Q: What does HSEsol give for the (110) face of thallium hexafluorogermanate (space group Fm3̄m) (9.0-Å-thick slab)?
A: The theoretical smallest direct gap is 5.941 eV.

Task: estimate the DFT-LDA result for the (001) face of ordered Ge₀.₅Si₀.₅O₂ (space group P4̄2₁m) (5.6-Å-thick slab).
Answer: ionization potential 8.3 eV

Q: What does SG4 give for a neutral tellurium-site vacancy (VTe) in Y₁₀In₃Te₃ (yttrium indium telluride) (space group P6̄2m) (32-atom simulation cell, with respect to the elemental phases) (remark: doubtful: it includes the strain energy of another functional's geometry)?
A: The formation energy is 4.3 eV.

Task: estimate the GGA-PBEsol result for Ag substituting for Mg in Ca2MgPt4Al3 (space group P-4m2) (1 in 4).
Answer: substitution energy 0.9 eV

Task: estimate the r2SCAN meta-GGA result for the (0001) face of cobalt (space group P6/mmm) (4.0-Å-thick slab).
Answer: surface energy 2.8 J/m2
Experimentally, Co (phase not stated) has a mean surface energy of 2.282 J/m² (high temperature, printed temperature unit doubtful).

Task: estimate the vdW-DF3-opt2 result for a molybdenum-for-tantalum substitution (MoTa) (3-fold site) in Ta₃InB₂ (tantalum indium boride) (space group P6₃/mmc) (1 out of 18).
Answer: density of states within about 0.4 eV of the Fermi level 0.309 states/eV per atom

Task: estimate the GGA-PBEsol result for neutral hydrogen at an interstitial site (Hᵢ) in intermetallic YPdAl₅ (space group P4/mmm) (28-atom simulation cell, with respect to the elemental phases).
Answer: formation energy 0.1 eV

Task: estimate the PET-MAD-S 1.6 (machine-learned potential) result for B substituting for Si (site 8 of 9) in Sn6GeSi9 (space group Cm) (1 in 27).
Answer: substitution energy 1.2 eV

Q: What does PET-MAD-S 1.6 (machine-learned potential) give for Mg3ZnAg2F10 (space group Cm)?
A: The volume is 12 Å³/atom.

Task: estimate the DFT-LDA result for TlLa₂NaSeS₃ (space group Pm).
Answer: theoretical band gap 1.4 eV

Q: What does r2SCAN meta-GGA give for intermetallic Ni₄Ag₅ (space group I4/mmm)?
A: The lattice constant a is 8.203 Å, the lattice constant c is 3.846 Å, the density is 9.936 g/cm³, the mean distance to the nearest neighbour is 2.521 Å and the mean distance from Ni to its 12 nearest neighbours is 2.678 Å.

Q: What does MS-B86bl give for a neutral Hf-on-Au antisite in HfPd2Au (space group P4/mmm) (32-atom cell)?
A: The density of states within about 0.4 eV of the Fermi level is 0.409 states/eV per atom.

Q: What does optB88-vdW give for a tungsten-for-molybdenum substitution (WMo) (site 1 of 3) in intermetallic TiMo₃Al₁₂ (space group Cm) (1 out of 6) (remark: doubtful: the average over energy may be far from the value at the Fermi level itself, and can even change the other way)?
A: The density of states within about 0.4 eV of the Fermi level is 0.386 states/eV per atom.

Q: What does DFT-LDA give for a neutral Ga vacancy (next to 1 Ga, 2 S and 1 Te) in a sheet of Ga2TeS (32-atom cell) (remark: doubtful)?
A: The work function is 5.6 eV.

Task: estimate the GGA-PBEsol result for ScNiGa5 (space group P4/mmm).
Answer: density of states within about 0.4 eV of the Fermi level 0.354 states/eV per atom

Task: estimate the HSE06 hybrid DFT result for the (110) face of intermetallic Sc₅Co₄Pd (space group P4/mmm) (8.7-Å-thick slab).
Answer: density of states within about 0.2 eV of the Fermi level 0.587 states/eV per atom

Task: estimate the r2SCAN+D3(BJ) result for a sheet of Bi₂Sb₄SeTe₈ (space group C2/m) (N = 2 layers).
Answer: theoretical band gap 0.6 eV

Task: estimate the DD-PBE0 result for a lutetium-for-scandium substitution (LuSc) in 2H-CuScO₂ (space group P6₃/mmc) (dopant: Lu, 5.56%).
Answer: theoretical widest gap near the Fermi level 3.849 eV and theoretical gap between filled and empty levels 3.849 eV
Measurements on undoped CuScO2 (phase not stated) find an optical gap of 3.3 eV.

Task: estimate the GGA-PBEsol result for Ti2CPb (space group C2/m).
Answer: bulk modulus 126 GPa

Task: estimate the SCAN+rVV10 result for NbTaSbO₇F (space group Amm2) (remark: doubtful: the cell and its end members may not have kept one structure).
Answer: energy of mixing from Nb2SbO7F and Ta2SbO7F in the Cmmm structure -0.099 meV/atom

Q: What does r2SCAN meta-GGA give for a neutral W vacancy in NbWSi2C4 (space group P3m1) (32-atom cell)?
A: The density of states within about 0.4 eV of the Fermi level is 0.259 states/eV per atom.

Q: What does r2SCAN meta-GGA give for Co-åkermanite (CoCa₂Si₂O₇)?
A: The largest spin moment on one atom is 2.533 μB.
Experimentally, it has an ordered moment of 3.1 μB (melilite (averaged tetragonal structure), single crystal, for Co, 2 K, single-crystal neutron diffraction).

Q: What does DFT-LDA give for a (001) film of intermetallic ZrNb₂Mo₂ (roughly 9 angstroms thick, using the ordered phase's crystallographic axes)?
A: The density of states within about 0.2 eV of the Fermi level is 1.145 states/eV per atom.

Task: estimate the r2SCAN meta-GGA result for wolframite-type nickel molybdate (remark: not the ground state).
Answer: volume 10 Å³/atom